Sr2GdO4 in Pbam by r2SCAN → cell volume per atom 16.1 Å3/atom
NiPdY4 in C2/c by PET-OMat-S (machine-learned potential) → cell volume per atom 25.5 Å3/atom
Ni7Pt3 in C2/m by r2SCAN → cell volume per atom 12.2 Å3/atom
CeTiGe in P4/nmm by CHGNet 0.3.0 (machine-learned potential) → cell volume per atom 22.1 Å3/atom
AgI2Tl in I4/mcm by HSE06 → cell volume per atom 35.2 Å3/atom; vs observed: volume = 33.30 Å³/atom (diffraction)
Cl4Cs2Mg in I4/mmm by HSE06 → cell volume per atom 32.0 Å3/atom; vs observed: Cl4Cs2Mg (Pnma): volume = 34.72 Å³/atom (diffraction)
rutile tungsten(IV) oxide by PBEsol → cell volume per atom 11.0 Å3/atom; vs observed: WO2 (P21/c): volume = 11.09 Å³/atom (diffraction)
Nb2SnTi in F-43m by PBEsol → cell volume per atom 17.7 Å3/atom
Br3Cl2Cs2In in Cm by PET-OMat-S+D3(BJ) (machine-learned potential) → cell volume per atom 39.2 Å3/atom
AuBaO2 in R-3m by SevenNet-0 (machine-learned potential) (remark: doubtful: it relaxed to a cell whose proportions differ from the given one's by over 8%) → cell volume per atom 24.5 Å3/atom
Ca6Pt5Ag in Cmmm by r2SCAN → cell volume per atom 21.4 Å3/atom
Ga2In2Se3Te in Pm by HSE06+D3 → cell volume per atom 29.0 Å3/atom
Cu2PdSn4 in R-3m by MACE-MPA-0 (machine-learned potential) → cell volume per atom 21.2 Å3/atom
Ga4In8P3Sb9 in Fmm2 by r2SCAN → cell volume per atom 30.5 Å3/atom
scheelite-type scandium orthovanadate in I4_1/a by r2SCAN+D3(BJ)-ATM → cell volume per atom 10.3 Å3/atom; vs observed: ScVO4 (I41/amd): volume = 11.72 Å³/atom (diffraction)
BaNi2Pb6Sr in Amm2 by PET-OMat-S (machine-learned potential) → cell volume per atom 28.5 Å3/atom